Crystal & Symmetry & System & Functional & Remark & Result & measured \\
\hline
C15 YFe$_{2}$ & - & - & r²SCAN & - & density ρ 6.68 g/cm^3; energy relative to competing phases 56 meV per atom; cohesion energy 4.44 eV atom⁻¹; density of states at the Fermi level 1.14 per eV per atom & - \\
SrPb$_{2}$BiAuS$_{5}$ & Cm & - & rev-vdW-DF2 & - & volume 26.3 Å³ per atom & - \\
CaPt3O6 & Cmmm & temperature: 300 & Boltzmann equation in PET-MAD, on a structure that the potential relaxed and DFT didn't & - & relative weight of the Wigner coherence term in κ$_{lat}$ at 300 K (BTE with an ML interatomic potential) 0.54 %; relative weight of the four-phonon channel in the scattering of phonons that carry heat, from MLIP-based Boltzmann transport at 300 K 5.4 %; MLIP-BTE mean free path Λ$_{50}$ at 50% thermal conductivity accumulation at 300 K 186.6 nm; κ$_{lat}$ (a axis, 300 K, MLIP-BTE) 46.76 W m⁻¹ K⁻¹; κ$_{lat}$ along the b axis at 300 K from the phonon Boltzmann equation with a machine-learned potential 35.77 W m⁻¹ K⁻¹; c-axis κ$_{lat}$ at 300 K from Boltzmann transport with a machine-learned force field 56.62 W m⁻¹ K⁻¹ & - \\
Mo$_{6}$OsGe & Pm$\bar{3}$ & - & r²SCAN & - & volume 15.2 Å³ per atom & - \\
SnIrTe & P2$_{1}$3 & - & r²SCAN+rVV10 & - & magnetic moment per atom 0.00 Bohr magnetons per atom & - \\
MnFe$_{6}$Co$_{2}$(51$\bar{1}$) surface & C2/m & - & r²SCAN & - & electron work function 4.81 eV & - \\
Cu$_{2}$SiO$_{3}$ & Cmcm & - & HSE & - & calculated energy band gap 3.29 eV & - \\
MgO & Fm-3m & - & r²SCAN, Reuss's bound at 300 K & - & B$_{R}$ (300 K, r2SCAN) 157.8 GPa & bulk modulus = 164 GPa \\
HgAl$_{2}$S$_{2}$ & P$\bar{6}$m2 & - & r²SCAN+rVV10 & - & magnetic moment per atom 0.00 Bohr magnetons per atom & - \\
YMnFe$_{4}$ & F$\bar{4}$3m & - & r²SCAN & - & largest site-resolved magnetic moment 3.94 Bohr magnetons; spontaneous magnetization 1.74 T; magnitude of the spin polarisation P at the Fermi energy 82 %; E(lowest non-FM order) − E(FM) 36 meV per magnetic atom & - \\
Cs$_{2}$(NO$_{3}$)(N$_{3}$) & Pmc2$_{1}$ & - & HSE & - & calculated energy band gap 3.75 eV & - \\
KSc$_{3}$Te$_{4}$(10$\bar{1}$7) surface & R$\bar{3}$m & - & r²SCAN & perhaps lowered by a distortion & specific surface energy 0.50 J/m2 & - \\
CuHg$_{2}$GaTe$_{4}$ & P$\bar{4}$2m & - & HSE & - & calculated minimum direct band gap 0.50 eV & - \\
Mg$_{2}$HfTi$_{2}$C$_{2}$O$_{3}$ & R$\bar{3}$m & - & r²SCAN & - & volume 10.3 Å³ per atom & - \\
Li$_{3}$Zr$_{2}$TiRh$_{3}$Sn$_{2}$Ge & Imm2 & start: r²SCAN & G0W0 from r²SCAN & - & lowest direct E$_{g}$^QP (G0W0 from r2SCAN) 1.70 eV; r2SCAN-based G0W0 direct–fundamental gap difference 0.15 eV & - \\
BiSnTe$_{4}$ & P$\bar{3}$m1 & - & r²SCAN & - & heat of formation -0.18 eV atom⁻¹ & - \\
anti-bixbyite Be$_{3}$N$_{2}$ & - & - & r²SCAN & - & modulus of rigidity 201 GPa; elastic modulus (E) 465 GPa & - \\
ordered Hg$_{0.75}$Zn$_{0.25}$S & I$\bar{4}$2m & temperature: 600, bands: hse06, carriers: holes, doping: 19 & strained cells' stresses (r²SCAN+rVV10) & - & longitudinal elastic modulus (AMSET input) 89 GPa & - \\
FeGa$_{3}$N$_{4}$ & Pmm2 & carriers: holes & HSE06 with spin-orbit coupling where it matters, at 300 K & without spin-orbit coupling & HSE06 hole DOS mass 8.56 m_0 & - \\
Sr3La2O6 & C2/m & (111) surface & r²SCAN & - & specific surface energy 0.72 J/m2 & - \\
trirutile NiTa$_{2}$O$_{6}$ & - & - & HSE06, on the structure from r²SCAN+U & - & high-frequency dielectric constant 4.81 & - \\
Sr$_{2}$CaGe$_{2}$N$_{2}$ & P2$_{1}$/m & - & Boltzmann transport with scattering in proportion to the density of states (r²SCAN's bands fitted to HSE06's, with spin-orbit coupling) & - & undoped Seebeck coefficient at 300 K (scattering rate proportional to the DOS) -5 μV K⁻¹; Seebeck coefficient at 300 K and an electron concentration of 10²⁰ cm⁻³ with a scattering rate proportional to the density of states -4 μV K⁻¹; thermopower at p = 10²⁰ cm⁻³ and T = 300 K with a scattering rate proportional to the density of states -5 μV K⁻¹ & - \\
TeO2 & Pnma & - & r²SCAN & - & density ρ 5.92 g/cm^3; energy relative to competing phases 74 meV per atom; cohesion energy 3.63 eV atom⁻¹ & TeO2 (P41212): cohesive energy = 3.57 eV per atom (heats of formation); TeO2 (paratellurite, P41212): density = 5.9 g/cm³ (single crystal, 293 K) \\
Zn$_{3}$SeS$_{2}$ & Cmc2$_{1}$ & - & HSE & - & calculated energy band gap 3.09 eV & - \\